compound & space group & case & method & remark & result & experiment \\
\hline
Pt$_{3}$S$_{2}$Se$_{4}$ & P$\bar{3}$m1 & - & TM & doubtful: it includes the strain energy of another functional's geometry & formation energy from the elements -0.36 eV atom⁻¹ & - \\
Ga$_{5}$AlP$_{4}$Sb$_{2}$ & Pmm2 & (001) in-plane biaxial strain of +0.75% & MACE-MPA-0 (machine-learned potential) & without LO-TO splitting & highest optical phonon frequency at Γ 390 cm⁻¹ & - \\
NaZnSH & R$\bar{3}$m & - & HSE06 & - & calculated electronic band gap 3.92 eV & - \\
In3AlP2Sb2 & Cmm2 & - & r2SCAN & - & hole effective mass (harmonic mean over directions) 0.140 m₀ & - \\
N & P63/mmc & +4.5% uniaxial strain along [11-20], other dimensions held & BEEF-vdW & without LO-TO splitting & highest optical phonon frequency at Γ 2428 cm⁻¹ & unstrained N2 (Pa-3): highest zone-centre phonon = 2328 cm⁻¹ (Raman) \\
MgTi$_{2}$Pt$_{3}$ & P4/mmm & - & PBEsol & without LO-TO splitting & highest optical phonon frequency at Γ 299 cm⁻¹ & - \\
LaFe2Ga2 & I4/mmm & - & r2SCAN+rVV10 & - & density of states N(E) averaged over approximately E$_{F}$ ± 0.2 eV 0.775 states/eV per atom; spin polarization P close to the Fermi level -18.67 %; maximum site-projected spin moment 2.860 μB & - \\
K$_{2}$HfH$_{6}$ & P$\bar{6}$2m & - & WC & - & hole effective mass (harmonic mean over directions) 2.517 m₀ & - \\
Sc2PdAl6 & P-3m1 & on the lattice of Y2PdAl6 & optB88-vdW & - & density of states N(E) averaged over approximately E$_{F}$ ± 0.2 eV 0.522 states/eV per atom & - \\
Cd2Mg2SeTe3 & P3m1 & - & r2SCAN & - & hole effective mass (harmonic mean over directions) 0.365 m₀ & - \\
BaSc$_{2}$HfO$_{6}$ & R3 & - & PBEsol & - & effective mass of electrons 1.74 m₀ & - \\
CdI2-type silicon disulfide & P$\bar{3}$m1 & under an applied pressure of 3 GPa & r2SCAN+D3(BJ) & - & V/N 16.9 Å³ per atom & SiS2 (I-42d) at ambient pressure: volume = 21.34 Å³/atom (diffraction) \\
CaAgAsO4 & Cmcm & - & optB88-vdW & - & formation energy from the elements -1.77 eV atom⁻¹ & - \\
Hg$_{4}$CdS$_{5}$ & I$\bar{4}$m2 & - & PBEsol & - & calculated electronic band gap 0.00 eV & - \\
Ba$_{2}$CN$_{2}$BrI & Cm & - & r2SCAN & doubtful & effective mass of electrons 0.46 m₀ & - \\
Mg$_{4}$PAsI$_{2}$ & P2/m & - & r2SCAN & - & V/N 24.4 Å³ per atom & - \\
Rb$_{2}$GeF$_{2}$Cl$_{4}$ & C2/m & - & PBEsol & - & V/N 25.1 Å³ per atom & - \\
InTeS & Cmcm & - & PBEsol & without LO-TO splitting & highest optical phonon frequency at Γ 239 cm⁻¹ & - \\
WNb$_{2}$Mo$_{3}$ & P4/mmm & - & PBEsol & - & electron-phonon resistivity at 300 K 4.6 uOhm cm & - \\
AgIn & P-1 & - & r2SCAN & - & formation energy from the elements -0.03 eV atom⁻¹ & - \\
W3Mo & R-3m & - & HISS & - & V/N 15.6 Å³ per atom & - \\
Sr$_{2}$Rh$_{3}$Zn & R$\bar{3}$m & - & PET-MAD-S 1.6 (machine-learned potential) & - & G$_{VRH}$ 37.67 GPa; Young's modulus E in the Hill approximation 100.1 GPa; elastic stiffness constant C$_{11}$ 158.5 GPa; elastic stiffness constant C$_{12}$ 75.12 GPa; elastic stiffness constant C$_{13}$ 63.00 GPa; elastic stiffness constant C$_{33}$ 158.6 GPa & - \\
AlCuN & P4/nmm & at 12 GPa & LAK & - & density of states N(E) averaged over approximately E$_{F}$ ± 0.2 eV 0.086 states/eV per atom & - \\
Lu$_{2}$BiSbO$_{8}$ & C2 & - & AM05 & doubtful: it includes the strain energy of another functional's geometry & excess enthalpy over a mechanical mixture of C2/c LuBiO$_{4}$ and C2/c LuSbO$_{4}$ 6.356 meV per atom & - \\